{"formula": "cubic Ca3 O1 Si1", "sg": "Pm-3m, no. 221", "xc": "r²SCAN", "theoretical E_gap [eV]": 0.2, "observed": "Ca3 O1 Si1 (Pnma): band gap 0.87 eV (powder, diffuse reflectance)"}
{"formula": "CuMg2GaS4", "sg": "Pmn21", "xc": "HSE06", "theoretical E_gap [eV]": 3.1}
{"formula": "monoclinic Ca3 Ge8 K2", "sg": "Pm, no. 6", "xc": "HSE06", "theoretical E_gap [eV]": 0.7}
{"formula": "BOF", "sg": "Pca21", "case": "start: r²SCAN", "xc": "GW (G₀W₀@r2SCAN)", "theoretical E_gap [eV]": 13.5}
{"formula": "monoclinic Ba2 Co1 O6 Ru1", "sg": "C2/m, no. 12", "xc": "r2SCAN+U", "theoretical E_gap [eV]": 0.9}
{"formula": "monoclinic O13 Rb2 Ti6", "sg": "C2/m, no. 12", "xc": "HSE06", "theoretical E_gap [eV]": 4.4}
{"formula": "HoAlS3", "sg": "R32", "xc": "HSE06", "remark": "4f levels left out", "theoretical E_gap [eV]": 2.8}
{"formula": "Ra2ZnSb2", "sg": "Ibam", "xc": "HSE06", "theoretical E_gap [eV]": 1.0}
{"formula": "rhombohedral B2 Cs1 O6 Ta1", "sg": "R-3m, no. 166", "xc": "r²SCAN", "theoretical E_gap [eV]": 3.4}
{"formula": "tetragonal Pd1 S1", "sg": "P4_2/mmc, no. 131", "xc": "HSE06", "theoretical E_gap [eV]": 1.0, "observed": "Pd1 S1 (P42/m): optical gap 1.6 eV (at an unstated temperature)"}
{"formula": "Ag3CrO4Cl", "sg": "P4/nmm", "xc": "HSE06", "theoretical E_gap [eV]": 2.2}
{"formula": "RbLi2YF6", "sg": "Pmma", "xc": "r²SCAN", "theoretical E_gap [eV]": 6.6}
{"formula": "orthorhombic B2 Hf3 Ni2 Os3", "sg": "Cmmm, no. 65", "xc": "r²SCAN", "theoretical E_gap [eV]": 0.0}
{"formula": "BaSrBiTaO6", "sg": "F-43m", "xc": "HSE06", "theoretical E_gap [eV]": 3.5}
{"formula": "orthorhombic B1 Bi1 O3", "sg": "Ama2, no. 40", "xc": "r2SCAN+rVV10", "theoretical E_gap [eV]": 3.1}
{"formula": "triclinic B4 Re5 V3", "sg": "P1, no. 1", "xc": "r²SCAN", "theoretical E_gap [eV]": 0.0}
{"formula": "K2S2O7", "sg": "P1", "xc": "HSE06", "theoretical E_gap [eV]": 7.3}
{"formula": "monoclinic Cl2 H6 N1 P1", "sg": "C2/m, no. 12", "xc": "r2SCAN+D4", "theoretical E_gap [eV]": 3.9}
{"formula": "orthorhombic La3 N1 Se3", "sg": "Pnma, no. 62", "case": "start: r²SCAN", "xc": "GW (G₀W₀@r2SCAN)", "theoretical E_gap [eV]": 2.3}
{"formula": "CsSeH", "sg": "I4/m", "xc": "r²SCAN", "theoretical E_gap [eV]": 3.5}
{"formula": "orthorhombic Be1 O4 Ta2", "sg": "Pmn2_1, no. 31", "case": "non-spin-polarized", "xc": "r²SCAN", "theoretical E_gap [eV]": 1.6}
{"formula": "tetragonal Ca3 Mg1 Pb2", "sg": "I-42d, no. 122", "xc": "HSE06", "theoretical E_gap [eV]": 1.0}
{"formula": "orthorhombic B1 Cu1 S2", "sg": "Pmc2_1, no. 26", "xc": "r2SCANh", "theoretical E_gap [eV]": 2.2, "observed": "B1 Cu1 S2 (I-42d): band gap 3.61 eV (powder, UV-Vis diffuse reflectance)"}
{"formula": "Li(NH3)Cl", "sg": "Cmc21", "xc": "DD-RSH-CAM", "theoretical E_gap [eV]": 9.3}
{"formula": "monoclinic Cl2 O2 Te3 Th3", "sg": "P2_1/m, no. 11", "xc": "HSE06", "theoretical E_gap [eV]": 1.2}
{"formula": "orthorhombic C2 Hf1 Mo1", "sg": "Pnma, no. 62", "xc": "r²SCAN", "theoretical E_gap [eV]": 0.0}
{"formula": "AcAlF6", "sg": "P42/mcm", "xc": "HSE06", "theoretical E_gap [eV]": 9.4}
{"formula": "monoclinic Br1 Li1 O4", "sg": "P2/c, no. 13", "xc": "rev-vdW-DF2", "theoretical E_gap [eV]": 0.6}
{"formula": "NaBaBi", "sg": "P-62m", "case": "start: HSE06", "xc": "GW (G₀W₀@HSE06)", "theoretical E_gap [eV]": 1.3}
{"formula": "monoclinic Be1 F3 K1", "sg": "P2_1, no. 4", "xc": "HSE06", "theoretical E_gap [eV]": 9.8}
{"formula": "orthorhombic Br1 O1 V1", "sg": "Pmmn, no. 59", "xc": "r2SCAN+rVV10", "theoretical E_gap [eV]": 0.8}
{"formula": "monoclinic Ba1 Ca1 Li4 Te4", "sg": "P2/m, no. 10", "xc": "HSEsol", "theoretical E_gap [eV]": 2.8}